Formula  Symmetry  Case  Theory  Result  experiment
AlAs6GaIn4  P3m1  -  PET-OMAD-S (machine-learned potential)  shear modulus (Hill average) 27.43 GPa; Young's modulus (Hill average) 70.70 GPa; elastic constant C11 93.76 GPa; elastic constant C12 41.39 GPa; elastic constant C13 29.03 GPa; elastic constant C33 115.9 GPa  -
IrO8RuSr4  C2/m  -  SevenNet-0 (machine-learned potential)  shear modulus (Hill average) 40.14 GPa; Young's modulus (Hill average) 108.1 GPa; Poisson's ratio (Hill average) 0.346; longitudinal speed of sound in a polycrystal 5.147 km/s; transverse speed of sound in a polycrystal 2.497 km/s; elastic Debye temperature 344.8 K  -
InGaAl2Sb4  P1  P1 order with 58% unlike pairs  PET-OMat-S (machine-learned potential)  shear modulus (Hill average) 24.67 GPa; Young's modulus (Hill average) 62.51 GPa; highest zone-centre vibration of the computed cell 302.7 cm⁻¹; energy relative to the Cm order with 46% unlike pairs -0.729 meV/atom; Poisson's ratio (Hill average) 0.267; Vickers hardness (empirical estimate) 3.726 GPa  -
Ag2AlO4Sc  P-6m2  -  MACE-MPA-0+D3(BJ) (machine-learned potential)  shear modulus (Hill average) 55.55 GPa; Young's modulus (Hill average) 147.8 GPa; elastic constant C11 231.8 GPa; elastic constant C12 84.37 GPa; elastic constant C13 78.39 GPa; elastic constant C33 394.3 GPa  -
ordered PbS0.5Se0.5  C2/m  -  MACE-MPA-0 (machine-learned potential)  shear modulus (Hill average) 22.90 GPa; Young's modulus (Hill average) 58.96 GPa; Poisson's ratio (Hill average) 0.287; longitudinal speed of sound in a polycrystal 3.181 km/s; transverse speed of sound in a polycrystal 1.737 km/s; elastic Debye temperature 188.3 K  -
Ga2InP3  P3m1  -  PBEsol  shear modulus (Hill average) 43.61 GPa; Young's modulus (Hill average) 110.0 GPa; elastic constant C11 140.3 GPa; elastic constant C12 46.15 GPa; elastic constant C13 39.77 GPa  -
BiCu4LiO4  C2  -  MACE-MPA-0 (machine-learned potential)  shear modulus (Hill average) 16.20 GPa; Young's modulus (Hill average) 43.85 GPa  -
BCoFe  Ima2  -  PET-OMat-S (machine-learned potential)  shear modulus (Hill average) 122.6 GPa; Young's modulus (Hill average) 314.5 GPa; Poisson's ratio (Hill average) 0.283; longitudinal speed of sound in a polycrystal 7.187 km/s; transverse speed of sound in a polycrystal 3.956 km/s; elastic Debye temperature 634.1 K  -
InLiLu4S8  F-43m  -  PET-OMat-S (machine-learned potential)  shear modulus (Hill average) 24.01 GPa; Young's modulus (Hill average) 63.06 GPa; elastic constant C11 80.73 GPa; elastic constant C12 43.97 GPa; elastic constant C44 28.71 GPa  -
CaFeO6Sc2  R-3  -  MACE-MPA-0 (machine-learned potential)  shear modulus (Hill average) 47.62 GPa; Young's modulus (Hill average) 118.2 GPa; elastic constant C11 218.4 GPa; elastic constant C12 77.14 GPa; elastic constant C13 9.41 GPa; elastic constant C33 115.2 GPa  -
BeCdS3Zn  P3m1  -  MACE-MPA-0 (machine-learned potential)  shear modulus (Hill average) 25.86 GPa; Young's modulus (Hill average) 68.22 GPa; elastic constant C11 94.55 GPa; elastic constant C12 42.86 GPa; elastic constant C13 38.52 GPa; elastic constant C33 144.9 GPa  -
LuAlTa2Se8  Cm  -  PET-MAD-S 1.6 (machine-learned potential)  shear modulus (Hill average) 22.96 GPa; Young's modulus (Hill average) 60.39 GPa; Poisson's ratio (Hill average) 0.315; longitudinal speed of sound in a polycrystal 3.683 km/s; transverse speed of sound in a polycrystal 1.913 km/s; elastic Debye temperature 214.1 K  -
ordered TlCl0.5Br0.5  R-3m  -  PET-OMat-S (machine-learned potential)  shear modulus (Hill average) 7.07 GPa; Young's modulus (Hill average) 18.78 GPa; elastic constant C11 26.94 GPa; elastic constant C12 12.38 GPa; elastic constant C13 15.19 GPa; elastic constant C33 23.99 GPa  -
Ti4NbN5  R-3m  -  PET-OMAD-S (machine-learned potential)  shear modulus (Hill average) 155.7 GPa; Young's modulus (Hill average) 393.9 GPa; elastic constant C11 475.3 GPa; elastic constant C12 155.9 GPa; elastic constant C13 206.3 GPa; elastic constant C33 428.6 GPa  -
Ag5Co4Sn3  P3m1  -  MACE-MPA-0 (machine-learned potential)  shear modulus (Hill average) 18.24 GPa; Young's modulus (Hill average) 51.50 GPa; elastic constant C11 164.3 GPa; elastic constant C12 92.58 GPa; elastic constant C13 71.19 GPa; elastic constant C33 109.0 GPa  -
C2SiTa  P3m1  -  SevenNet-0 (machine-learned potential)  shear modulus (Hill average) 67.95 GPa; Young's modulus (Hill average) 183.3 GPa; elastic constant C11 314.4 GPa; elastic constant C12 151.2 GPa; elastic constant C13 154.4 GPa; elastic constant C33 276.4 GPa  -
wurtzite GaN  P6_3mc  -  revPBE+D3(BJ)  shear modulus (Hill average) 103.8 GPa; Young's modulus (Hill average) 261.6 GPa; elastic constant C11 330.6 GPa; elastic constant C12 122.4 GPa; elastic constant C13 88.29 GPa  shear modulus = 120 GPa (isotropic average), Young's modulus = 308 GPa (single crystal), C11 = 390 GPa (wurtzite), C12 = 145 GPa (wurtzite), C13 = 110 GPa (wurtzite, 298 K)
C3Hf2NZr2  R-3m  -  PET-OMat-S (machine-learned potential)  shear modulus (Hill average) 164.6 GPa; Young's modulus (Hill average) 398.8 GPa; elastic constant C11 447.2 GPa; elastic constant C12 117.9 GPa; elastic constant C13 127.3 GPa; elastic constant C33 433.4 GPa  -
Hf2S3Se3Ti  P3m1  -  PET-OMAD-S+D3(BJ) (machine-learned potential)  shear modulus (Hill average) 34.33 GPa; Young's modulus (Hill average) 83.12 GPa; elastic constant C11 124.6 GPa; elastic constant C12 26.05 GPa; elastic constant C13 18.83 GPa; elastic constant C33 70.95 GPa  -
GeSSe  C2/m  -  PET-MAD-S 1.6+D3(BJ) (machine-learned potential)  shear modulus (Hill average) 20.38 GPa; Young's modulus (Hill average) 52.48 GPa; Poisson's ratio (Hill average) 0.287  -
γ-InSe  R3m  -  SevenNet-0+D3(BJ) (machine-learned potential)  shear modulus (Hill average) 7.16 GPa; Young's modulus (Hill average) 19.52 GPa; elastic constant C11 58.67 GPa; elastic constant C12 31.17 GPa; elastic constant C13 11.93 GPa; elastic constant C33 21.95 GPa  C33 = 36 GPa
ordered In0.25Ga0.75Te  P3m1  -  PET-OMat-S+D3(BJ) (machine-learned potential)  shear modulus (Hill average) 16.37 GPa; Young's modulus (Hill average) 41.02 GPa; elastic constant C11 65.54 GPa; elastic constant C12 21.45 GPa; elastic constant C13 12.30 GPa; elastic constant C33 38.03 GPa  -
Ga3SSe2  Cm  -  PET-OMat-S+D3(BJ) (machine-learned potential)  shear modulus (Hill average) 20.09 GPa; Young's modulus (Hill average) 49.84 GPa; Poisson's ratio (Hill average) 0.240  -
AsCd4Cl2P  P1  -  PET-OMat-S+D3(BJ) (machine-learned potential)  shear modulus (Hill average) 7.85 GPa; Young's modulus (Hill average) 20.79 GPa; highest zone-centre vibration of the computed cell 354.5 cm⁻¹; energy relative to the Pm order with 46% unlike pairs -42.75 meV/atom  -